Task: estimate the PBEsol result for Ga replacing Hg (Ga(Hg)) in ordered Hg₀.₅Zn₀.₅S (P3m1) (11.1% Ga substitution).
Answer: unit cell dimension a 3.937 angstrom, lattice parameter c 6.578 angstrom, ⟨dNN⟩ (dopant site, 4-fold coordination) 2.303 angstrom and volume change per atom -0.555 %

Task: estimate the PBE result for LiBiO₃ (R3̄c).
Answer: unit cell dimension a 5.452 angstrom, lattice parameter c 14.46 angstrom, crystal density 7.067 g/cm3, mean nearest-neighbour distance 1.966 angstrom and minimum nearest-neighbour distance 1.923 angstrom

Task: estimate the PBE result for ordered Cd₀.₅Zn₀.₅S (P4̄m2).
Answer: unit cell dimension a 3.999 angstrom, lattice parameter c 5.749 angstrom, crystal density 4.369 g/cm3, mean nearest-neighbour distance 2.423 angstrom and average distance from S to its 4 nearest neighbors 2.465 angstrom

Q: What does r²SCAN+rVV10 give for Sn₂PtS₃Se₃ (Cm)?
A: The unit cell dimension a is 19.12 angstrom, the cell length b is 3.703 angstrom and the lattice parameter c is 5.902 angstrom.

Task: estimate the r²SCAN result for D024 HfPt₃ (P6₃/mmc).
Answer: unit cell dimension a 5.667 angstrom and lattice parameter c 9.257 angstrom
When HfPt3 (P63/mmc) is measured, a = 5.636, c = 9.208 Å (DO24).

Q: What does r²SCAN give for Mo₉B₅P (Amm2) (middle impurity pair)?
A: The unit cell dimension a is 9.489 angstrom, the cell length b is 8.518 angstrom, the lattice parameter c is 8.756 angstrom and the shortest P···P pair distance d_min is 3.141 angstrom.

Task: estimate the PBE result for K substituting for Cs in CsOs2O6 (I41/amd) (1 in 4).
Answer: unit cell dimension a 7.248 angstrom, lattice parameter c 10.27 angstrom, ⟨dNN⟩ (dopant site, 6-fold coordination) 3.140 angstrom and volume change per atom -0.676 %

Q: What does r²SCAN give for La substituting for K in KAu4Sn2 (I4/mcm) (1 in 4)?
A: The unit cell dimension a is 8.813 angstrom, the lattice parameter c is 8.433 angstrom, the ⟨dNN⟩ (dopant site, 8-fold coordination) is 3.282 angstrom and the volume change per atom is -1.759 %.

Q: What does r²SCAN give for ordered Cd₀.₈Zn₀.₂Te (R3m)?
A: The unit cell dimension a is 4.571 angstrom, the lattice parameter c is 56.22 angstrom, the crystal density is 5.648 g/cm3, the mean nearest-neighbour distance is 2.780 angstrom and the minimum nearest-neighbour distance is 2.648 angstrom.

Task: estimate the PBE result for α-NiS (P6₃/mmc).
Answer: unit cell dimension a 3.449 angstrom, lattice parameter c 5.192 angstrom, crystal density 5.634 g/cm3, mean nearest-neighbour distance 2.377 angstrom and minimum nearest-neighbour distance 2.377 angstrom
In experiments on NiS (P63/mmc), a = 3.43 Å (NiAs type, basal-plane metal-metal distance) and the density is 5.5 g/cm³ (NiAs type).

Task: estimate the PBEsol result for Ge (P3̄m1) (biaxially strained by +1.5% in the (0001) plane).
Answer: unit cell dimension a 4.068 angstrom and lattice parameter c 6.570 angstrom

Q: What does PBE give for Br replacing Se (Br(Se)) in a sheet of GeSe (substituted fraction x = 1/18)?
A: The unit cell dimension a is 3.945 angstrom, the cell length b is 4.332 angstrom, the thickness between the outermost atoms is 2.739 angstrom, the ⟨dNN⟩ (dopant site, 3-fold coordination) is 2.923 angstrom and the areal strain based on area per atom is 1.223 %.

Task: estimate the PBE result for Co3Pt2Cu3 (P-4m2).
Answer: unit cell dimension a 3.704 angstrom and lattice parameter c 7.370 angstrom

Task: estimate the PBEsol result for SnSi₂ (F222) (biaxially strained by +1.6% in the (110) plane).
Answer: unit cell dimension a 5.718 angstrom, cell length b 5.892 angstrom and lattice parameter c 17.71 angstrom

Task: estimate the PBEsol result for In₂AlPSb₂ (Imm2).
Answer: unit cell dimension a 4.337 angstrom, cell length b 4.380 angstrom, lattice parameter c 18.41 angstrom, crystal density 5.045 g/cm3, mean nearest-neighbour distance 2.619 angstrom and minimum nearest-neighbour distance 2.468 angstrom

Task: estimate the r²SCAN result for Ga₂AlAs₃ (P3m1).
Answer: unit cell dimension a 4.012 angstrom and lattice parameter c 9.811 angstrom

Q: What does rev-vdW-DF2 give for SnSb2S2Te2 (R3m)?
A: The unit cell dimension a is 4.168 angstrom, the lattice parameter c is 39.38 angstrom, the crystal density is 5.731 g/cm3, the mean nearest-neighbour distance is 2.898 angstrom and the mean interlayer d-spacing is 13.13 angstrom.

Task: estimate the r²SCAN result for LiYGa₄ (P6̄m2).
Answer: unit cell dimension a 4.292 angstrom and lattice parameter c 6.908 angstrom
When it is measured, a = 4.317, c = 6.872 Å (diffraction).

Q: What does PBEsol give for GdFe₂Ge₂ (I4/mmm)?
A: The unit cell dimension a is 3.985 angstrom, the lattice parameter c is 9.860 angstrom, the crystal density is 8.786 g/cm3, the mean nearest-neighbour distance is 2.466 angstrom and the minimum nearest-neighbour distance is 2.307 angstrom.
When it is measured, a = 3.989 Å (ThCr2Si2 type, powder, X-ray diffraction).

Task: estimate the PBEsol result for Ba replacing Sr (Ba(Sr)) in rock salt SrO (substituted fraction x = 1/16).
Answer: unit cell dimension a 5.158 angstrom, ⟨dNN⟩ (dopant site, 6-fold coordination) 2.649 angstrom and volume change per atom 1.437 %

Q: What does PBEsol give for In replacing Cd (In(Cd)) in CdHgSeTe (R3m) (substituted fraction x = 1/7)?
A: The unit cell dimension a is 4.481 angstrom, the lattice parameter c is 21.93 angstrom, the ⟨dNN⟩ (dopant site, 4-fold coordination) is 2.759 angstrom and the volume change per atom is 0.826 %.

Task: estimate the r²SCAN result for ThSbSe (P4/nmm).
Answer: unit cell dimension a 4.289 angstrom and lattice parameter c 8.788 angstrom

Q: What does PBE+D3(BJ) give for P substituting for Se in In4Te2SeS (P3m1) (1 in 4)?
A: The unit cell dimension a is 4.141 angstrom, the lattice parameter c is 16.47 angstrom, the ⟨dNN⟩ (dopant site, 3-fold coordination) is 2.547 angstrom and the volume change per atom is -1.587 %.

Q: What does PBEsol give for Al replacing Cd (Al(Cd)) in Mg₂SnCdSe₄ (P4/mmm) (substituted fraction x = 1/4)?
A: The unit cell dimension a is 3.996 angstrom, the lattice parameter c is 11.21 angstrom, the ⟨dNN⟩ (dopant site, 6-fold coordination) is 2.650 angstrom and the volume change per atom is -0.881 %.

Task: estimate the PBEsol result for N substituting for P in Al2PAs (R3m) (1 in 7).
Answer: unit cell dimension a 3.879 angstrom, lattice parameter c 19.02 angstrom, ⟨dNN⟩ (dopant site, 4-fold coordination) 1.995 angstrom and volume change per atom -4.628 %

Task: estimate the LDA result for Sn replacing Al (Sn(Al)) in ScAlO₃ (R3c) (substituted fraction x = 1/8).
Answer: unit cell dimension a 5.105 angstrom, lattice parameter c 13.12 angstrom, ⟨dNN⟩ (dopant site, 6-fold coordination) 2.136 angstrom and volume change per atom 3.894 %

Task: estimate the PBEsol result for Bi substituting for Te in a sheet of HfSTe (1 in 12).
Answer: unit cell dimension a 3.713 angstrom, thickness between the outermost atoms 3.433 angstrom, ⟨dNN⟩ (dopant site, 3-fold coordination) 3.039 angstrom and areal strain based on area per atom -1.019 %

Q: What does PBEsol give for ordered Ga₀.₇₅Al₀.₂₅Sb (Cm)?
A: The unit cell dimension a is 14.23 angstrom, the cell length b is 8.629 angstrom and the lattice parameter c is 10.31 angstrom.

Task: estimate the PBE result for CaCdSSe (Pmm2).
Answer: unit cell dimension a 4.387 angstrom, cell length b 4.477 angstrom and lattice parameter c 6.215 angstrom

Task: estimate the PBE result for Fe substituting for Al (next to 11 Al and 4 Pt) in PtCuAl4 (Cmme) (1 in 24).
Answer: unit cell dimension a 5.231 angstrom, cell length b 8.593 angstrom, lattice parameter c 8.418 angstrom, ⟨dNN⟩ (dopant site, 15-fold coordination) 2.984 angstrom and volume change per atom -0.475 %

Q: What does PBEsol give for TiNbC (P3m1)?
A: The unit cell dimension a is 3.057 angstrom and the lattice parameter c is 4.896 angstrom.

Q: What does PBEsol give for Sb replacing Mg (Sb(Mg)) in MgTe (I4/mmm) (3.7% Sb-doped, under +1.5% (001) epitaxial strain)?
A: The unit cell dimension a is 4.239 angstrom, the lattice parameter c is 5.896 angstrom, the ⟨dNN⟩ (dopant site, 6-fold coordination) is 3.021 angstrom and the volume change per atom is 0.582 %.